Simulation summary

In experiments on Ti6Ge5 (Ibam), the formation enthalpy is -772 kJ/mol, or -0.727 eV per atom (give or take 0.052, by the third law with an estimated entropy, at 298 K, by Knudsen effusion mass spectrometry). the titanium germanide Ti6Ge5 (Ibam, no. 72) was studied in r2SCAN meta-GGA, where its heat of formation equals -0.7 eV per atom.
Experimentally, CrO2 (P42/mnm) has a density of 4.8 g/cm³ (powder). rutile-type CrO2 was studied in r2SCAN+U, where its calculated density equals 4.90 g/cm³, its signed distance to the hull of all other phases (positive above) equals -26 meV/atom and its D(EF) equals 0.14 per eV per atom.
Mn3AlB4 (Pmmm) was studied in r2SCAN meta-GGA, where its heat of formation equals -0.4 eV per atom.
The (211) facet of yttrium cobalt carbide YCoC2 (Amm2, no. 38) (no spin) was studied in r2SCAN meta-GGA, where its surface energy equals 1.9 J/m².
Sr2TiSiO6 (P-1, no. 2) was studied in the learned potential PET-MAD, at its own relaxed structure and not DFT's, where its volume V after geometry optimisation with a machine-learned force field equals 13.50 Å^3/atom, its formation energy ΔEf with structures relaxed and evaluated by a machine-learned interatomic potential equals -3.279 eV per atom and its machine-learned force field energy above the hull of competing phases at MLFF-optimised geometries equals 101 meV/atom.
the strontium cobalt nitride Sr4CoN3 (C2/m, no. 12) was studied in r2SCAN meta-GGA, where its calculated band gap equals 0.0 eV.
Ca10Al6Si13N30 (P1) was studied in r2SCAN meta-GGA, where its shear elastic modulus equals 97 GPa and its modulus of elasticity in tension equals 244 GPa.
the tantalum cobalt silicide Ta2Co9Si (P-3m1, no. 164) was studied in r2SCAN meta-GGA, where its calculated density equals 11.09 g/cm³, its signed distance to the hull of all other phases (positive above) equals 141 meV/atom, its atomization energy per atom equals 5.33 eV per atom and its D(EF) equals 0.61 per eV per atom.
Experiment gives Fe2SiO4 (spinel, Fd-3m) a bulk modulus of 196 GPa (isothermal, K' fixed at 4). Fe2SiO4 (I-42d, no. 122) was studied in r2SCAN+U, where its bulk modulus B0 equals 98 GPa.
Within r2SCAN meta-GGA, the (110) surface of K3MgHf2Ti2Te10 (P-1) is found to have a surface energy of 0.3 J/m².
Within r2SCAN meta-GGA, the calcium vanadium phosphide Ca5VP4 (R-3m, no. 166) is found to have a net spin moment of 0.0 μB per atom.
the yttrium bismuth selenide Y2BiSe (P6_3/mmc, no. 194) (compare: mixture) was studied in LDA against the same mixture relaxed again, where its formation energy with respect to competing phases (LDA) equals 31 meV/atom.